{"formula": "Ge8SiC7", "sg": "P3m1", "case": "at 2 GPa", "xc": "r2SCAN+rVV10", "lattice parameter a [angstrom]": 2.903, "lattice constant c [angstrom]": 28.98, "density ρ [g/cm3]": 5.442, "⟨d_NN⟩ [angstrom]": 1.886}
{"formula": "NiMnPd6S8", "sg": "P2/m", "xc": "DFT (r2SCAN)", "lattice parameter a [angstrom]": 6.386, "unit-cell edge length b [angstrom]": 6.609, "lattice constant c [angstrom]": 6.527, "density ρ [g/cm3]": 6.085, "⟨d_NN⟩ [angstrom]": 2.307, "conventional unit cell angle β [°]": 92.36}
{"formula": "AuTa4", "sg": "Fmmm", "xc": "DFT (r2SCAN)", "lattice parameter a [angstrom]": 3.446, "unit-cell edge length b [angstrom]": 4.569, "lattice constant c [angstrom]": 22.72, "density ρ [g/cm3]": 17.10, "⟨d_NN⟩ [angstrom]": 2.833, "distance from gold to the closest atom in its first coordination shell [angstrom]": 2.855}
{"formula": "Co6Ta7", "sg": "R-3m", "case": "-0.5% biaxial strain in the (0001) plane", "xc": "DFT (r2SCAN)", "lattice parameter a [angstrom]": 4.910, "lattice constant c [angstrom]": 26.13, "density ρ [g/cm3]": 14.79, "⟨d_NN⟩ [angstrom]": 2.537, "distance from cobalt to the closest atom in its first coordination shell [angstrom]": 2.399, "maximum first-shell bond length around cobalt [angstrom]": 2.995}
{"formula": "Al3B2Sb5", "sg": "I-4m2", "case": "-4.5% biaxial strain in the (001) plane", "xc": "hybrid DFT (HSE06)", "lattice parameter a [angstrom]": 3.877, "lattice constant c [angstrom]": 30.60, "density ρ [g/cm3]": 5.138, "⟨d_NN⟩ [angstrom]": 2.445, "distance from boron to the closest atom in its first coordination shell [angstrom]": 2.314, "maximum first-shell bond length around boron [angstrom]": 2.320}
{"formula": "Y2LaO4", "sg": "Cmcm", "case": "+1.5% biaxial strain in the (001) plane", "xc": "DFT (r2SCAN)", "lattice parameter a [angstrom]": 3.408, "unit-cell edge length b [angstrom]": 11.38, "lattice constant c [angstrom]": 10.88, "density ρ [g/cm3]": 5.993, "⟨d_NN⟩ [angstrom]": 2.303, "distance from oxygen to the closest atom in its first coordination shell [angstrom]": 2.234}
{"formula": "TiSn3S6Se2", "sg": "C2", "case": "+0.8% biaxial strain in the (100) plane", "xc": "DFT (r2SCAN)", "lattice parameter a [angstrom]": 12.59, "unit-cell edge length b [angstrom]": 7.453, "lattice constant c [angstrom]": 7.450, "density ρ [g/cm3]": 4.356, "⟨d_NN⟩ [angstrom]": 2.521, "distance from sulfur to the closest atom in its first coordination shell [angstrom]": 2.395}
{"formula": "Ir3Cr", "sg": "Pm-3m", "xc": "DFT (r2SCAN)", "lattice parameter a [angstrom]": 3.806, "density ρ [g/cm3]": 18.94, "⟨d_NN⟩ [angstrom]": 2.691, "distance from iridium to the closest atom in its first coordination shell [angstrom]": 2.691, "maximum first-shell bond length around iridium [angstrom]": 2.691, "lab value": "a = 3.801 Å (α', ordered Cu3Au type)"}
{"formula": "VNbHf2N4", "sg": "Cm", "xc": "DFT (r2SCAN)", "lattice parameter a [angstrom]": 10.29, "unit-cell edge length b [angstrom]": 3.121, "lattice constant c [angstrom]": 5.527, "density ρ [g/cm3]": 10.61, "⟨d_NN⟩ [angstrom]": 2.126}
{"formula": "MnRu3", "sg": "Pmmn", "case": "-1.2% biaxial strain in the (001) plane", "xc": "DFT (r2SCAN)", "lattice parameter a [angstrom]": 4.133, "unit-cell edge length b [angstrom]": 5.256, "lattice constant c [angstrom]": 4.656, "density ρ [g/cm3]": 11.76, "⟨d_NN⟩ [angstrom]": 2.551, "distance from manganese to the closest atom in its first coordination shell [angstrom]": 2.538}
{"formula": "La3B2C2N2", "sg": "C2/m", "case": "-0.5% biaxial strain in the (100) plane", "xc": "DFT (r2SCAN)", "lattice parameter a [angstrom]": 13.03, "unit-cell edge length b [angstrom]": 3.787, "lattice constant c [angstrom]": 6.646, "density ρ [g/cm3]": 5.734, "⟨d_NN⟩ [angstrom]": 1.803, "distance from lanthanum to the closest atom in its first coordination shell [angstrom]": 2.579}
{"formula": "Al2InAs3", "sg": "Imm2", "xc": "DFT (PBEsol)", "lattice parameter a [angstrom]": 4.108, "unit-cell edge length b [angstrom]": 12.32, "lattice constant c [angstrom]": 5.812, "density ρ [g/cm3]": 4.444, "⟨d_NN⟩ [angstrom]": 2.482, "distance from arsenic to the closest atom in its first coordination shell [angstrom]": 2.453}
{"formula": "SnSi7C2Ge6", "sg": "R3m", "case": "-1.6% biaxial strain in the (0001) plane", "xc": "DFT (r2SCAN)", "lattice parameter a [angstrom]": 3.724, "lattice constant c [angstrom]": 74.79, "density ρ [g/cm3]": 4.298, "⟨d_NN⟩ [angstrom]": 2.207, "distance from germanium to the closest atom in its first coordination shell [angstrom]": 2.322, "maximum first-shell bond length around germanium [angstrom]": 2.638}
{"formula": "CaCu2O3", "sg": "Pmmn", "case": "-1% biaxial strain in the (001) plane", "xc": "DFT (r2SCAN)", "lattice parameter a [angstrom]": 4.033, "unit-cell edge length b [angstrom]": 10.02, "lattice constant c [angstrom]": 3.593, "density ρ [g/cm3]": 4.922, "⟨d_NN⟩ [angstrom]": 1.925, "distance from oxygen to the closest atom in its first coordination shell [angstrom]": 1.855, "lab value": "CaCu2O3 (orthorhombic buckled two-leg ladder, Pmmn): a = 9.949 Å (10 K, Pmmn setting, neutron powder diffraction, on the paper's own axes)"}
{"formula": "Sn3Ag8", "sg": "C2/m", "xc": "DFT (PBEsol)", "lattice parameter a [angstrom]": 9.290, "unit-cell edge length b [angstrom]": 4.160, "lattice constant c [angstrom]": 10.82, "density ρ [g/cm3]": 9.969, "⟨d_NN⟩ [angstrom]": 2.913, "conventional unit cell angle β [°]": 103.7}
{"formula": "C24H12B2N4S4", "sg": "P-1", "case": "at 2 GPa", "xc": "r2SCAN+D3(BJ)", "lattice parameter a [angstrom]": 7.578, "unit-cell edge length b [angstrom]": 7.972, "lattice constant c [angstrom]": 9.236, "density ρ [g/cm3]": 1.694, "⟨d_NN⟩ [angstrom]": 1.230, "distance from carbon to the closest atom in its first coordination shell [angstrom]": 1.078, "lab value": "C24H12B2N4S4 (P-1): a = 7.803, b = 7.855, c = 9.867 Å (173 K, X-ray diffraction, on the paper's own axes)"}
{"formula": "ZnHgPbTe3", "sg": "I4mm", "case": "at 1 GPa", "xc": "DFT (r2SCAN)", "lattice parameter a [angstrom]": 4.350, "lattice constant c [angstrom]": 18.08, "density ρ [g/cm3]": 8.307, "⟨d_NN⟩ [angstrom]": 2.911}
{"formula": "Al5InSb6", "sg": "Pm", "xc": "DFT (PBEsol)", "lattice parameter a [angstrom]": 7.618, "unit-cell edge length b [angstrom]": 4.406, "lattice constant c [angstrom]": 10.77, "density ρ [g/cm3]": 4.502, "⟨d_NN⟩ [angstrom]": 2.676, "conventional unit cell angle β [°]": 90.04}
{"formula": "hexagonal iron monogermanide", "xc": "DFT (PBEsol)", "lattice parameter a [angstrom]": 4.913, "lattice constant c [angstrom]": 3.989, "density ρ [g/cm3]": 7.673, "⟨d_NN⟩ [angstrom]": 2.449, "distance from germanium to the closest atom in its first coordination shell [angstrom]": 2.448, "maximum first-shell bond length around germanium [angstrom]": 2.457, "lab value": "a = 4.995, c = 4.053 Å (hexagonal B35 (CoSn-type) kagome, undistorted 1x1x1, single crystal, 300 K, single-crystal X-ray diffraction)"}
{"formula": "Rh5HfY4", "sg": "P4/mmm", "xc": "DFT (r2SCAN)", "lattice parameter a [angstrom]": 3.337, "lattice constant c [angstrom]": 17.40, "density ρ [g/cm3]": 8.984, "⟨d_NN⟩ [angstrom]": 2.887}
{"formula": "Al5GaCo6", "sg": "Cmmm", "case": "-0.5% biaxial strain in the (001) plane", "xc": "DFT (r2SCAN)", "lattice parameter a [angstrom]": 3.978, "unit-cell edge length b [angstrom]": 11.93, "lattice constant c [angstrom]": 5.676, "density ρ [g/cm3]": 6.883, "⟨d_NN⟩ [angstrom]": 2.438, "distance from cobalt to the closest atom in its first coordination shell [angstrom]": 2.435}
{"formula": "PdSe2 (palladium diselenide)", "sg": "Pnnm", "xc": "r2SCAN+D3(BJ)", "lattice parameter a [angstrom]": 5.084, "unit-cell edge length b [angstrom]": 6.141, "lattice constant c [angstrom]": 3.929, "density ρ [g/cm3]": 7.158, "⟨d_NN⟩ [angstrom]": 2.447, "shortest Pd–X distance (X any atom) [angstrom]": 2.559, "lab value": "PdSe2 (distorted pyrite-type orthorhombic, Pbca): density 6.77 g/cm³"}
{"formula": "Ca2Ni6SnC", "sg": "R-3m", "case": "-1.2% biaxial strain in the (0001) plane", "xc": "DFT (r2SCAN)", "lattice parameter a [angstrom]": 5.281, "lattice constant c [angstrom]": 18.40, "density ρ [g/cm3]": 6.311, "⟨d_NN⟩ [angstrom]": 2.136, "distance from carbon to the closest atom in its first coordination shell [angstrom]": 1.874, "maximum first-shell bond length around carbon [angstrom]": 1.874}
{"formula": "FeMnSe2", "sg": "P-4m2", "case": "+1.5% uniaxial strain along [001]", "xc": "r2SCAN+D3(BJ)", "lattice parameter a [angstrom]": 3.546, "lattice constant c [angstrom]": 5.942, "density ρ [g/cm3]": 5.973, "⟨d_NN⟩ [angstrom]": 2.399, "distance from manganese to the closest atom in its first coordination shell [angstrom]": 2.399, "maximum first-shell bond length around manganese [angstrom]": 2.507}
{"formula": "ZnSc2GdN", "sg": "P4/mmm", "case": "at 7.5 GPa", "xc": "DFT (PBEsol)", "lattice parameter a [angstrom]": 4.289, "lattice constant c [angstrom]": 4.627, "density ρ [g/cm3]": 6.371, "⟨d_NN⟩ [angstrom]": 2.356, "distance from scandium to the closest atom in its first coordination shell [angstrom]": 2.144, "maximum first-shell bond length around scandium [angstrom]": 2.144}
{"formula": "ε-niobium(III) nitride", "sg": "P63/mmc", "xc": "DFT (r2SCAN)", "lattice parameter a [angstrom]": 2.991, "lattice constant c [angstrom]": 11.18, "density ρ [g/cm3]": 8.199, "⟨d_NN⟩ [angstrom]": 2.211, "lab value": "a = 2.96, c = 11.27 Å (hexagonal); NbN (cubic, Fm-3m): density 8.47 g/cm³ (298 K)"}
{"formula": "Cu2SiSe3", "sg": "P21/c", "xc": "DFT (PBEsol)", "lattice parameter a [angstrom]": 6.338, "unit-cell edge length b [angstrom]": 6.421, "lattice constant c [angstrom]": 13.38, "density ρ [g/cm3]": 5.404, "⟨d_NN⟩ [angstrom]": 2.329, "conventional unit cell angle β [°]": 117.7, "lab value": "Cu2SiSe3 (β, monoclinic, Cc): density 5.237 g/cm³ (X-ray density)"}
{"formula": "Hg5MgS3Te3", "sg": "P3m1", "xc": "DFT (r2SCAN)", "lattice parameter a [angstrom]": 4.410, "lattice constant c [angstrom]": 21.63, "density ρ [g/cm3]": 6.866, "⟨d_NN⟩ [angstrom]": 2.614}
{"formula": "Al3Cu4", "sg": "Immm", "xc": "DFT (r2SCAN)", "lattice parameter a [angstrom]": 2.963, "unit-cell edge length b [angstrom]": 3.242, "lattice constant c [angstrom]": 18.64, "density ρ [g/cm3]": 6.213, "⟨d_NN⟩ [angstrom]": 2.521, "shortest Cu–X distance (X any atom) [angstrom]": 2.502, "lab value": "Al3Cu4 (ζ): density 5.6 g/cm³"}
{"formula": "Pb2SnZnS4", "sg": "Pm", "xc": "hybrid DFT (HSE06)", "lattice parameter a [angstrom]": 7.019, "unit-cell edge length b [angstrom]": 3.841, "lattice constant c [angstrom]": 8.985, "density ρ [g/cm3]": 5.243, "⟨d_NN⟩ [angstrom]": 2.502, "conventional unit cell angle β [°]": 108.1}
{"formula": "MoW4TaAs6", "sg": "P3m1", "xc": "DFT (r2SCAN)", "lattice parameter a [angstrom]": 3.054, "lattice constant c [angstrom]": 26.30, "density ρ [g/cm3]": 11.43, "⟨d_NN⟩ [angstrom]": 2.523, "distance from tungsten to the closest atom in its first coordination shell [angstrom]": 2.513, "maximum first-shell bond length around tungsten [angstrom]": 2.550}
{"formula": "SnAgCa4N2", "sg": "Amm2", "xc": "DFT (r2SCAN)", "lattice parameter a [angstrom]": 4.963, "unit-cell edge length b [angstrom]": 3.547, "lattice constant c [angstrom]": 19.41, "density ρ [g/cm3]": 4.032, "⟨d_NN⟩ [angstrom]": 2.487}